When CsH (Fm-3m) is measured, the formation enthalpy is -54.2 kJ/mol (at 298 K, from a table of recommended values). PBE predicts that CsCl-type caesium hydride [#221] has an enthalpy of formation of -0.12 eV/atom. LDA gives TiTaNbC3 [I4mm] (remark: doubtful: it includes the strain energy of another functional's geometry) an enthalpy of formation of -0.82 eV/atom. PBEsol gives Ca6Ag6As5P [#174] an enthalpy of formation of -0.81 eV/atom. LDA gives ordered Hf0.6Zr0.4N [#12] (remark: doubtful: it includes the strain energy of another functional's geometry) an enthalpy of formation of -2.15 eV/atom.